Computed values

| formula | symmetry | system | theory | remark | result | lab value |
|---|---|---|---|---|---|---|
| orthorhombic Sr2ZnS3 (strontium zinc sulfide) | Pnma | sulfur-site phosphorus (P_S) (site 2 of 3), 1/24 substitution | DD-r2SCANH | doubtful | calculated widest gap near the Fermi level 1.955 eV | - |
| orthorhombic Ge2N2O | Cmc2_1 | - | evGW@r2SCAN | - | calculated widest gap near the Fermi level 5.753 eV; calculated gap between filled and empty levels 5.753 eV | - |
| BaSr2CrF8 | P-1 | neutral Ba-on-Sr antisite, 36-atom cell | LDA+U | - | calculated widest gap near the Fermi level 3.163 eV; calculated gap between filled and empty levels 3.163 eV | - |
| orthorhombic In4Se3S | Imm2 | selenium-site antimony (Sb_Se) (site 1 of 3), 1/12 substitution | sX-LDA | doubtful: the moment doesn't fit the electron count, so bands are partly filled on this k-mesh | calculated widest gap near the Fermi level 0.514 eV; calculated gap between filled and empty levels 0.000 eV; net spin moment of the cell 0.750 μB; largest spin moment on one atom 0.348 μB | - |
| monoclinic Ag2SiS3 | P2_1/c | silver-site mercury (Hg_Ag) (4-fold site), 1/8 substitution | PBEsol+D3 | - | calculated widest gap near the Fermi level 0.947 eV; calculated gap between filled and empty levels 0.000 eV | - |
| matlockite-type calcium hydride chloride | - | neutral vacancy on the chlorine sublattice (V_Cl), 48-atom simulation cell | vdW-DF2 | - | calculated widest gap near the Fermi level 3.065 eV; calculated gap between filled and empty levels 0.598 eV | - |
| trigonal SrRu2O6 (strontium ruthenium oxide) | P-31m | oxygen-site fluorine (F_O), 1/18 substitution | r2SCAN+D3(BJ) | - | calculated widest gap near the Fermi level 0.226 eV; calculated gap between filled and empty levels 0.171 eV | undoped SrRu2O6 (P-31m): band gap = 0.4 eV (single crystal, 10 K, Ru L3 RIXS) |
| cubic strontium titanate | Pm-3m | strontium-site zirconium (Zr_Sr), 1/8 substitution | HISS | doubtful: the cell's symmetry or starting geometry may have kept it from a lower structure | calculated widest gap near the Fermi level 3.943 eV; calculated gap between filled and empty levels 0.000 eV; net spin moment of the cell 2 μB; largest spin moment on one atom 0.423 μB | undoped SrTiO3 (cubic perovskite, Pm-3m): band gap = 3.3 eV (indirect, approximate) |
| rhombohedral strontium hexafluorogermanate | R-3 | neutral vacancy on the strontium sublattice (V_Sr), 32-atom simulation cell | HSE06 | - | calculated widest gap near the Fermi level 7.768 eV; calculated gap between filled and empty levels 0.064 eV; net spin moment of the cell 2 μB; largest spin moment on one atom 0.239 μB | - |
| trigonal Sn3Br2I4 | P-3m1 | - | revPBE0 | - | calculated widest gap near the Fermi level 2.984 eV; calculated gap between filled and empty levels 2.984 eV | - |
| monoclinic nickel metavanadate | C2/c | neutral native oxygen interstitial (O_i), 36-atom simulation cell | r2SCAN+rVV10 | - | calculated widest gap near the Fermi level 1.867 eV; calculated gap between filled and empty levels 1.867 eV | - |
| trigonal In3Al3PSb5 | P3m1 | neutral phosphorus on the antimony site (P_Sb) (site 2 of 5), 36-atom simulation cell | HSE06 | - | calculated widest gap near the Fermi level 0.242 eV; calculated gap between filled and empty levels 0.242 eV | - |